Compound & Space group & Case & Theory & Remark & Result & measured \\
\hline
c-BN & - & ε_biax = +2% in the (001) plane & GW (G0W0@PBE) & - & theoretical band gap 5.48 eV & unstrained BN (cubic, F-43m): band gap = 6.0 eV (uncertainty 0.5 eV, X-ray emission spectra) \\
ZrSiO4 & #113 & - & DFT (PBE) & - & volume per atom 10.4 A^3/atom & ZrSiO4 (I41/amd): volume = 10.88 Å³/atom (diffraction) \\
SnZr3S2Se6 & #6 & - & PET-MAD-S 1.6+D3(BJ) (machine-learned potential) & - & Hill shear modulus 21.10 GPa; VRH Young's modulus 52.51 GPa & - \\
Ba2ZrTiO6 & #99 & - & DFT (PBE) & - & unit-cell edge length a 4.152 Å; unit cell dimension c 8.244 Å; density ρ 5.957 g/cm^3; mean NN distance 2.196 Å; d_min(Zr–first shell) 2.076 Å; longest Zr–X distance (X = first-shell neighbor) 2.201 Å & - \\
Bi2FeAlO6 & #146 & uniaxially strained by +1% along [0001] & MACE-MPA-0 (machine-learned potential) & - & strain energy per atom 0.611 meV per atom; uniaxial stress σ (positive in tension) 1.562 GPa & - \\
WTiCSi & #160 & - & MACE-MPA-0 (machine-learned potential) & - & elastic constant C44 62.23 GPa; Poisson's ratio (Voigt–Reuss–Hill average) 0.320; v_L (polycrystal) 5.738 km s⁻¹; shear sound speed (polycrystalline) 2.954 km s⁻¹; Θ_D (elastic) 420.2 K & - \\
Mn2Co4GaSi & #166 & - & MACE-MPA-0 (machine-learned potential) & - & wavenumber of the lowest-lying optical phonon at the Brillouin zone centre (negative if imaginary) 133.4 1/cm & - \\
In3Al2As5 & Cm & - & DFT (PBE) & doubtful: the gap is so narrow that the bands may be inverted & average electron effective mass 0.02 mₑ & - \\
NiPdSi2 & #4 & ε_biax = +4.5% in the (100) plane & DFT (r2SCAN) & doubtful & d_min(Pd–first shell) 2.399 Å; longest Pd–X distance (X = first-shell neighbor) 3.521 Å & - \\
B2 LiHg & - & - & DFT (PBE) & - & volume per atom 18.6 A^3/atom & volume = 17.76 Å³/atom (diffraction) \\
Cu6SeS5 & P3m1 & +1.5% shear strain between [0001] and [1-100] & DFT (PBEsol) & - & mean NN distance 2.211 Å; d_min(S–first shell) 2.101 Å; longest S–X distance (X = first-shell neighbor) 2.319 Å & - \\
ZrSiC2 & R3m & - & DFT (PBE) & - & volume per atom 13.5 A^3/atom & - \\
MnZnTe2 & #160 & using the CoZnTe2 cell parameters & DFT-LDA & - & magnetic moment per atom 1.10 Bohr magnetons per atom & - \\
SbVSe4 & #187 & uniaxially strained by +0.5% along [11-20] & DFT-LDA & - & theoretical band gap 0.00 eV & - \\
Co5Pd3 & #187 & - & PET-OMat-S (machine-learned potential) & - & E_f 0.07 eV atom⁻¹ & - \\
Bi2Te2Se & #160 & - & PBE+D3(BJ) & - & average electron effective mass 0.10 mₑ & - \\
ordered MoAs0.5P0.5 & #187 & - & DFT (PBEsol) & - & Θ_D (elastic) 529.7 K & - \\
NaAgSe & #139 & - & DFT (PBE) & - & average electron effective mass 0.35 mₑ & - \\
hexagonal GeSb4Te7 & - & - & rVV10 & - & density ρ 6.054 g/cm^3; mean NN distance 3.072 Å; unit-cell edge length a 4.377 Å; unit cell dimension c 24.02 Å; average Sb-site bond length (6 nearest neighbors) 3.151 Å & density = 6.503 g/cm³ (trigonal, calculated from lattice parameters), a = 4.27, c = 23.84 Å (powder, X-ray diffraction) \\
Zr2SnSiO8 & I-4m2 & -1% biaxial strain in the (001) plane & DFT (PBEsol) & - & direction-averaged hole mass m_h (harmonic mean) 2.721 mₑ & - \\
ordered In0.75Al0.25As & #160 & ε_biax = +0.75% in the (0001) plane & CHGNet 0.3.0+D3(BJ) (machine-learned potential) & - & volume per atom 26.8 A^3/atom & - \\
CdZnTe2 & R3m & -3.6% biaxial strain in the (0001) plane, other dimensions held & DFT (PBE) & - & average electron effective mass 0.07 mₑ & - \\
In2NiAg2Cu7 & #25 & - & MACE-MPA-0 (machine-learned potential) & - & wavenumber of the lowest-lying optical phonon at the Brillouin zone centre (negative if imaginary) 57.78 1/cm & - \\
ordered InP0.4Sb0.6 & #119 & - & SevenNet-0 (machine-learned potential) & - & K_0 40 GPa & - \\
CdI2-type SnSe2 & - & - & PBE+D3(BJ) & - & Hill shear modulus 19.57 GPa; VRH Young's modulus 49.31 GPa; elastic constant C11 102.7 GPa; elastic constant C12 28.34 GPa; elastic constant C13 17.87 GPa & - \\
wurtzite GaP & P63mc & +1% uniaxial strain along [1-100] & GW (G0W0@PBE) & - & theoretical band gap 2.01 eV & GaP (wurtzite, P63mc): band gap = 2.13 eV (nanostructure, 4 K) \\
Bi3SbTe6 & #6 & uniaxially strained by -2.4% along [100] & GFN1-xTB (tight binding) & - & strain energy per atom 2.270 meV per atom; uniaxial stress σ (positive in tension) -0.980 GPa & - \\
MgZnSeTe & Pmm2 & +0.5% biaxial strain in the (001) plane & hybrid DFT (HSE06) & - & theoretical E_g (direct) 2.234 eV & - \\
TaVO5 & Cmmm & at 1.5 GPa & DFT (PBEsol) & - & density of states N(E) averaged over approximately E_F ± 0.4 eV 0.143 states/eV per atom & - \\
Nb4As3P & C2 & +1.6% biaxial strain in the (010) plane & DFT (r2SCAN) & - & strain energy per atom 8.930 meV per atom; ⟨σ_∥⟩ (tension positive) 5.305 GPa & - \\
WMoSe4 & - & sheet, +1% biaxial strain in its plane & DFT (PBE) & - & mean NN distance 2.549 Å; thickness d from the bottommost to the topmost atom 3.325 Å; d_min(Mo–first shell) 2.550 Å; longest Mo–X distance (X = first-shell neighbor) 2.555 Å & - \\
CoNiCuAl3 & Pm & -0.75% biaxial strain in the (010) plane & DFT (PBE) & - & density of states N(E) averaged over approximately E_F ± 0.4 eV 0.379 states/eV per atom; near-E_F spin polarization -7.73 %; largest single-site spin moment (m_max) 0.621 μB & - \\